Calculated properties

At the DFT (PBEsol) level, CdO in Fm-3m shows a B0 of 146 GPa. When CdO (Fm-3m) is measured, the bulk modulus is 147 GPa (powder, high-pressure X-ray diffraction). At the DFT (PBEsol) level, Pb2SnS3 in No. 164 shows a B0 of 60 GPa. At the DFT (PBEsol) level, TiPtSi in No. 62 shows a B0 of 206 GPa. At the r2SCAN meta-GGA level, Ti in Fm-3m shows a B0 of 112 GPa. Experiment gives Ti (P63/mmc) a bulk modulus of 105.1 GPa (isothermal). According to DFT (PBEsol), delafossite CuInO2 in R-3m has a B0 of 137 GPa. At the r2SCAN meta-GGA level, RuAu in No. 187 shows a B0 of 229 GPa. According to DFT (PBEsol), Mg3CdTe4 in Cm has a B0 of 38 GPa. According to PET-OMAD-S (machine-learned potential), ilmenite NaSbO3 in R-3 has a B0 of 75 GPa. According to DFT (PBEsol), hcp Zn has a B0 of 85 GPa. Experimentally, it has a bulk modulus of 63 GPa (hcp, 300 K, synchrotron XRD in diamond-anvil cell). According to DFT (PBEsol), CaCN2 in No. 166 (biaxially strained by +1.6% in the (0001) plane) has a B0 of 68 GPa. According to DFT (PBEsol), NbMo in No. 11 has a B0 of 230 GPa. At the DFT-LDA level, bcc Na (initial structure: BCC) shows a B0 of 9 GPa. In the lab, Na (Im-3m) shows a bulk modulus of 6.8 GPa (isothermal). At the PET-OMAD-S (machine-learned potential) level, Hf3NbB8 in No. 191 shows a B0 of 230 GPa. At the DFT (PBEsol) level, AlBN2 in No. 156 shows a B0 of 253 GPa. According to PET-OMAD-S (machine-learned potential), MgZnSSe in No. 160 has a B0 of 57 GPa. According to DFT (PBEsol), NbSiC2 in No. 115 has a B0 of 198 GPa. According to DFT (PBEsol), ScAlN2 in No. 115 has a B0 of 169 GPa. At the MACE-MPA-0 (machine-learned potential) level, GaBPSb in No. 156 shows a B0 of 76 GPa. According to DFT (PBEsol), NaSbF6 in No. 225 (under an applied pressure of 2.5 GPa) has a B0 of 40 GPa. At the DFT (PBEsol) level, ZnGeN2 in No. 166 (biaxially strained by +2.4% in the (0001) plane) shows a B0 of 181 GPa. At the DFT (PBEsol) level, SrPb in P4/mmm shows a B0 of 33 GPa. According to PET-OMAD-S (machine-learned potential), BeZnS2 in No. 156 has a B0 of 85 GPa. At the DFT (PBEsol) level, AgAl in No. 141 shows a B0 of 103 GPa. According to r2SCAN meta-GGA, TiWN in No. 109 has a B0 of 277 GPa. According to DFT (PBEsol), BaAlGeH in No. 156 (biaxially strained by +2% in the (0001) plane) has a B0 of 44 GPa. According to PET-OMat-S+D3(BJ) (machine-learned potential), YScIn2N4 in No. 160 has a B0 of 172 GPa. At the DFT (PBEsol) level, K3Na5S4 in P-43m (remark: doubtful: the cell is unstable against strain in DFT) shows a B0 of 25 GPa. According to DFT (PBEsol), matlockite-type PbFI has a B0 of 20 GPa. According to DFT (PBEsol), NiAgRu2 in P4/mmm has a B0 of 241 GPa. According to PET-OMAD-S (machine-learned potential), NbWMo2 in No. 65 has a B0 of 238 GPa. At the DFT-LDA level, Y4PS3 in No. 221 shows a B0 of 108 GPa. At the DFT-LDA level, rocksalt CsF in No. 225 shows a B0 of 34 GPa. As measured, it has a bulk modulus of 25 GPa (295 K, average of room-temperature measurements in Landolt-Börnstein).